First-principles data

When Si: the Si(001) surface with 1 P and 1 H added, structure 7b3979 is calculated with our DFT code (PBEsol), the energy relative to the initial configuration is -0.52 eV.
We ran HSE06+D3 on AgAlI4 (space group I-42m, #121) and found that its calculated smallest direct band-gap energy E_g,dir is 3.90 eV, its crystallographic density D_x is 4.85 g/cc and its signed distance to the hull of all other phases (positive above) is -30 meV/atom.
We ran r2SCAN+D4 on AgOF (space group P21/c, #14) and found that its formation enthalpy is -0.6 eV atom⁻¹.
When Lu2Y6N7 (space group Fm-3m, #225) is calculated with r2SCAN+rVV10, the crystallographic density D_x is 7.13 g/cc, the signed distance to the hull of all other phases (positive above) is 37 meV/atom, the E_coh is 6.48 eV atom⁻¹ and the density of states at the Fermi level is 0.15 per eV per atom.
We ran r2SCAN+rVV10 on Sr2AlH4I3 (space group P21) and found that its formation enthalpy is -1.0 eV atom⁻¹.
When Fe2PdS6 (space group P21/c, #14) is calculated with r2SCAN+rVV10 (remark: the magnetic order is undecided), the total magnetic moment per atom is 0.0 μB/atom.
We ran r2SCAN meta-GGA on CaPd6Tl (space group Pmma, #51) and found that its mean atomic volume is 17 Å³/atom.
When BeInF5 (space group C2/c) is calculated with r2SCAN+rVV10, the crystallographic density D_x is 3.71 g/cc, the signed distance to the hull of all other phases (positive above) is 30 meV/atom and the E_coh is 4.67 eV atom⁻¹.
When the (21-31) surface of PrMgGa (space group P-62m) is calculated with r2SCAN meta-GGA, the surface energy per unit area is 1.1 J/m^2.
We ran RPBE on LaRhBi(210) (space group Pnma, #62) and found that its RPBE-calculated hydrogen adsorption energy ΔE_H* is -0.25 eV, its RPBE adsorption energy of CH3 is 0.78 eV and its RPBE adsorption energy difference ΔE_H − ΔE_CH3 is -1.03 eV.
When Cs2NaSbI6 (space group P21/c, #14) is calculated with HSE06 hybrid DFT, the calculated E_gap is 2.7 eV.
When the (001) surface of AcRh2Ge2 (space group I4/mmm) is calculated with r2SCAN meta-GGA, the surface energy per unit area is 1.1 J/m^2.
We ran r2SCAN meta-GGA on PdPt3Ga2Al2 (space group P21) and found that its mean atomic volume is 15 Å³/atom.
We ran r2SCAN meta-GGA on BaLaNi2C4(100) (space group Amm2, #38) (spin polarization neglected) and found that its workfunction is 2.4 eV.
We ran r2SCAN+rVV10 on ThAl4C4 (space group I4/m) and found that its mean atomic volume is 12 Å³/atom.
When WS2, doped with 10^19.8 cm⁻³ Nb, grown at 1100 °C with anion share 0.76 is calculated with our DFT code (r2SCAN) (remark: in holes, at the solubility limit), the log10 doping limit (cm⁻³) is 20.84.
When BaSrFe2O6 (space group P4/mmm, #123) is calculated with r2SCAN+U, the magnetic energy difference ΔE = E_other − E_FM (lowest-energy other order) is 20 meV per magnetic atom.
We ran r2SCAN meta-GGA on Pd5Ga3 (space group Pbam, #55) and found that its formation enthalpy is -0.6 eV atom⁻¹.
When Si, doped with 10^16 cm⁻³ Ga, grown at 1200 °C is calculated with VASP (PBEsol), the log10 p (cm^-3) is 16.25.
We ran r2SCAN+rVV10 on Cd3O2Cl2 (space group P21/c, #14) and found that its crystallographic density D_x is 5.38 g/cc, its signed distance to the hull of all other phases (positive above) is 78 meV/atom and its E_coh is 3.04 eV atom⁻¹.
We ran r2SCAN meta-GGA on LaNi2 (space group P6/mmm, #191) and found that its mean atomic volume is 19 Å³/atom. In experiments on LaNi2 (Fd-3m), the volume is 16.56 Å³/atom (diffraction).
We ran DFT (PBEsol) on the CoSi2–Si junction (type B, doping density N = 2 × 10²⁰ cm⁻³) and found that its work of separation is 3.16 J/m^2 and its Fermi level depth in the slab's bands is 0.00 eV.
When Li2Nb8Rh7Pt2(001) (space group I4/mmm, #139) is calculated with r2SCAN+rVV10, the workfunction is 3.2 eV.
We ran r2SCAN+rVV10 on ZnBeO2 (space group Pmc21, #26) and found that its mean atomic volume is 9 Å³/atom.
We ran our DFT code (PBEsol) on Cu: the Cu(100) surface with 1 Cu, 1 O and 1 H added, structure a83d78 and found that its energy relative to the initial configuration is -0.90 eV.
When RbAu4Sn5 (space group I-4, #82) is calculated with r2SCAN meta-GGA, the mean atomic volume is 29 Å³/atom.
We ran DFT (PBE) on Au2Be (space group I4/mmm) and found that its mean atomic volume is 15 Å³/atom.
We ran HSE06+D3 on thiogallate-type CdAl2S4 and found that its total magnetic moment per atom is 0.0 μB/atom.
We ran r2SCAN meta-GGA on SmPdCd (space group P-62m, #189) and found that its mean atomic volume is 22 Å³/atom.
We ran r2SCAN meta-GGA on ScOsGe (space group P-62m, #189) and found that its crystallographic density D_x is 10.62 g/cc, its signed distance to the hull of all other phases (positive above) is -60 meV/atom, its E_coh is 6.04 eV atom⁻¹ and its density of states at the Fermi level is 0.23 per eV per atom.
When NaAlSi3 (space group P3m1, #156) is calculated with r2SCAN+rVV10, the crystallographic density D_x is 2.16 g/cc, the E_coh is 3.77 eV atom⁻¹ and the density of states at the Fermi level is 0.232 per eV per atom.
We ran r2SCAN meta-GGA on LaS(11-20) (space group P63/mmc, #194) and found that its surface energy per unit area is 1.0 J/m^2.